Au2Al, (001) film, about 11 Å thick, with Cu for the outermost Au; r2SCAN; mean density of states in a window of roughly ±0.2 eV centred on EF: 0.258 states/eV per atom
Ru2IrCo2 [R3m], Au substituting for Co (next to 6 Co and 6 Ru), 25% Au; PBEsol (remark: doubtful); total magnetization of the cell: 3.449 μB
CdTl2GeSe4 [I-42m], (0 0 1) face, d_slab = 10.0 Å; sX-LDA (remark: doubtful: the run may have ended in a false, metastable or unconverged electronic or spin state); calculated band gap Eg: 0.0 eV; vs experiment: bulk CdTl2GeSe4 (I-42m): band gap 1.52 eV (polycrystal, 300 K, optical absorption)
CdCsBr3 [P63/mmc], neutral cadmium monovacancy (V_Cd), 30-atom simulation cell; PBE0-1/3; calculated widest band gap in the vicinity of the Fermi level: 4.245 eV; total magnetization of the cell: 2 μB; largest on-site spin moment: 0.189 μB; vs experiment: undoped CdCsBr3 (P63/mmc): optical gap 4.1 eV (experimental value quoted from earlier work)
Al6Cu2Ni3Co [P4mm]; PET-OMat-S (machine-learned potential); bulk modulus: 144 GPa
SrCaNH [Imma]; WC (remark: doubtful: it includes the strain energy of another functional's geometry); excess enthalpy over a mechanical mixture of Fd-3m Sr2NH and Fd-3m Ca2NH: 20.16 meV per atom
Si3C2Sn [P3m1]; PBEsol; mean density of states in a window of roughly ±0.4 eV centred on EF: 0.155 states/eV per atom
Sc5ZrIn4 [P4/mmm], (110) surface, 7.0 Å film; HSE06; calculated band gap Eg: 0.0 eV
Ti3ZrC2Se2 [P3m1]; r2SCAN+D3(BJ); enthalpy of formation: -1.3 eV per atom
ZnHf2C, (10-10)-oriented film, about 8 Å thick, orientation given in the ordered crystal's axes, with lead in place of the outermost zinc; vdW-DF3-opt1; WF: 4.1 eV
Li2SeI6 [R-3], freestanding sheet, 3L; rVV10; energy of cleavage: 0.3 J/m²
PtZrSi [P63mc], neutral platinum monovacancy (V_Pt), 36-atom cell, μi = μi(pure element); r2SCAN+SOC (remark: doubtful: it includes the strain energy of another functional's geometry); formation enthalpy: 2.6 eV
PdSmP [P63/mmc], cobalt at the palladium position (Co_Pd), 1 in every 8 substituted; PBEsol (remark: doubtful); substitution energy E_sub: 0.8 eV
Zr3HfS6 [C2/m], (0 1 0) face, d_slab = 21.3 Å; HSE06; mean density of states in a window of roughly ±0.2 eV centred on EF: 0.269 states/eV per atom
δ-AlLiO2, mercury at the aluminum position (Hg_Al), 1 in every 10 substituted; SevenNet-0 (machine-learned potential); substitution energy E_sub: 8.7 eV
Al3Au2IrZrHf2 [Amm2], neutral antisite hafnium on the aluminum sublattice (Hf_Al) (site 2 of 2), 36-atom simulation cell; HSE06; mean density of states in a window of roughly ±0.4 eV centred on EF: 0.365 states/eV per atom